{"compound": "C10H12P2O4", "space_group": "P-1", "system": "at 0.5 GPa", "method": "rVV10", "harmonic mean of the directional hole effective masses [m_e]": 2.044}
{"compound": "GaAl3BP5", "space_group": "R3m, No. 160", "system": "-0.5% biaxial strain parallel to (10-10)", "method": "DFT-r2SCAN", "harmonic mean of the directional hole effective masses [m_e]": 0.326, "strain energy per atom [meV/atom]": 0.620, "average in-plane stress (σ_xx + σ_yy)/2 (tensile > 0) [GPa]": -1.043}
{"compound": "Sn2HfS6", "system": "sheet", "method": "WC", "calculated electronic band gap [eV]": 0.97}
{"compound": "AlGa3S4Cl4", "space_group": "Cm, No. 8", "method": "r²SCAN+D3(BJ)", "average electron effective mass [m_e]": 0.44}
{"compound": "Y3TiCo8", "space_group": "R3m", "system": "at 2.5 GPa", "method": "DFT-r2SCAN", "remark": "doubtful", "calculated electronic band gap [eV]": 0.00}
{"compound": "WNi2", "space_group": "Cmcm", "system": "-2% biaxial strain in the (001) plane", "method": "DFT-PBEsol", "volume [Å³/atom]": 11.7}
{"compound": "BaLa2PdO5", "space_group": "P4/mbm, No. 127", "method": "SevenNet-0 (machine-learned potential)", "G_H [GPa]": 43.00, "VRH Young's modulus [GPa]": 114.0, "single-crystal elastic constant C11 [GPa]": 160.2, "single-crystal elastic constant C12 [GPa]": 83.94, "single-crystal elastic constant C13 [GPa]": 73.02, "single-crystal elastic constant C33 [GPa]": 200.2}
{"compound": "Pb2MgSn2S5", "space_group": "R-3m, No. 166", "method": "PET-OMat-S (machine-learned potential)", "volume [Å³/atom]": 24.4}
{"compound": "Ni5Cu7", "space_group": "Cmmm, No. 65", "method": "DFT-r2SCAN", "remark": "doubtful", "G_H [GPa]": 73.50, "VRH Young's modulus [GPa]": 194.9, "polycrystalline Poisson's ratio ν (Hill average)": 0.326, "longitudinal acoustic velocity (polycrystalline average) [km s⁻¹]": 5.531, "aggregate shear-wave velocity V_S [km s⁻¹]": 2.811, "Θ_D (elastic) [K]": 421.9}
{"compound": "Ba2PdSe", "space_group": "R-3m, No. 166", "method": "rMS-RPBEl", "harmonic mean of the directional hole effective masses [m_e]": 0.460}
{"compound": "niobium diboride", "space_group": "P63/mmc, No. 194", "experimental value": "NbB2 (P6/mmm): Debye temperature 846 K (polycrystal, calorimetric, low-temperature specific heat)", "method": "PET-OMAD-S (machine-learned potential)", "single-crystal elastic constant C44 [GPa]": 202.4, "polycrystalline Poisson's ratio ν (Hill average)": 0.184, "longitudinal acoustic velocity (polycrystalline average) [km s⁻¹]": 8.831, "aggregate shear-wave velocity V_S [km s⁻¹]": 5.494, "Θ_D (elastic) [K]": 844.9}
{"compound": "FeNiLi2", "space_group": "P4mm, No. 99", "method": "DFT-PBEsol", "ρ [g/cm3]": 4.172, "mean distance to the closest neighbouring atom [Å]": 2.463, "a [Å]": 2.507, "unit-cell edge length c [Å]": 8.130, "mean distance between the lithium site and the 12 closest atoms [Å]": 2.758}
{"compound": "LiTiPb2O6", "space_group": "I4/m, No. 87", "method": "DFT (LDA)", "mean density of states in a window of roughly ±0.2 eV centred on E_F [states/eV per atom]": 0.316}
{"compound": "NbMoAl6", "space_group": "P4/mmm", "method": "DFT-PBEsol", "volume [Å³/atom]": 15.2}
{"compound": "Zn2WO4", "space_group": "C2/c, No. 15", "method": "DFT-HSE06", "a [Å]": 7.995, "unit-cell parameter b [Å]": 10.99, "unit-cell edge length c [Å]": 4.805, "ρ [g/cm3]": 6.573, "mean distance to the closest neighbouring atom [Å]": 1.878, "∠(a, c) of the conventional cell [degrees]": 115.1}
{"compound": "Ge4SSe2Te", "space_group": "Pm", "system": "+4.5% shear strain between [010] and [100]", "method": "rev-vdW-DF2", "remark": "doubtful", "average electron effective mass [m_e]": 0.22}
{"compound": "Ca2Ga2O5", "space_group": "Ima2, No. 46", "system": "-2% biaxial strain parallel to (001)", "method": "DFT-r2SCAN", "remark": "doubtful", "harmonic mean of the directional hole effective masses [m_e]": 0.948}
{"compound": "beryllium sulfide", "space_group": "P-3m1, No. 164", "method": "HSE06+D3", "calculated minimum direct band gap [eV]": 5.855, "harmonic mean of the directional hole effective masses [m_e]": 0.840}
{"compound": "AgC2N3", "space_group": "Pnma", "system": "-1.5% biaxial strain in the (001) plane", "experimental value": "unstrained AgC2N3 (Pnma): volume 14.53 Å³/atom (diffraction)", "method": "SevenNet-l3i5 (machine-learned potential)", "remark": "doubtful: it relaxed to a cell whose proportions differ from the given one's by over 8%", "volume [Å³/atom]": 17.8}
{"compound": "Ir3AgCu4", "space_group": "Cm, No. 8", "system": "+1% biaxial strain parallel to (001)", "method": "optB88-vdW", "mean density of states in a window of roughly ±0.2 eV centred on E_F [states/eV per atom]": 1.052}
{"compound": "Ni6Pd2Sn3Sb", "space_group": "Pmm2, No. 25", "system": "under uniaxial strain of -0.5% in the [001] direction", "method": "DFT (LDA)", "mean density of states in a window of roughly ±0.4 eV centred on E_F [states/eV per atom]": 0.652}
{"compound": "Ti4NbCu3", "space_group": "P4/mmm", "method": "DFT (LDA)", "calculated electronic band gap [eV]": 0.00}
{"compound": "RbAgSiCl6", "space_group": "P312", "method": "WC", "median photon energy of the optical transitions [eV]": 8.926}
{"compound": "Ag2AlGaO4", "space_group": "P2/m, No. 10", "system": "keeping the Ag2ScAlO4 lattice", "method": "DFT-HSE06", "mean distance to the closest neighbouring atom [Å]": 2.013, "mean distance between the gallium site and the 6 closest atoms [Å]": 2.034}
{"compound": "Ti2Co3Zn", "space_group": "R-3m, No. 166", "method": "DFT-HSE06", "calculated electronic band gap [eV]": 0.00}
{"compound": "IrHgO4", "space_group": "P2/m, No. 10", "method": "DFT-r2SCAN", "mean density of states in a window of roughly ±0.2 eV centred on E_F [states/eV per atom]": 0.634}
{"compound": "carbon dioxide", "space_group": "R-3c, No. 167", "experimental value": "CO2 (Pa-3): volume 14.82 Å³/atom (150 K, diffraction)", "method": "rVV10", "volume [Å³/atom]": 14.0}
{"compound": "AuNi2InSb", "space_group": "P3m1, No. 156", "method": "PET-OMat-S (machine-learned potential)", "volume [Å³/atom]": 17.5}
{"compound": "Cu2ZnSiS2Se2", "space_group": "Fmm2", "method": "DFT-HSE06", "a [Å]": 7.556, "unit-cell parameter b [Å]": 7.692, "unit-cell edge length c [Å]": 10.90, "ρ [g/cm3]": 4.641, "mean distance to the closest neighbouring atom [Å]": 2.254, "distance from zinc to the closest atom in its first coordination shell [Å]": 2.405}
{"compound": "CrFe2Ni5", "space_group": "I4/mmm, No. 139", "method": "PBEsol+SOC", "remark": "doubtful", "magnetization M [μ_B/atom]": 0.65}
{"compound": "ScCrMo4", "space_group": "C2/m, No. 12", "method": "DFT-r2SCAN", "calculated electronic band gap [eV]": 0.00}
{"compound": "body-centered cubic silver", "experimental value": "Ag (Fm-3m): band gap 0 eV (a metal, no gap)", "method": "HSE12s", "calculated electronic band gap [eV]": 0.00}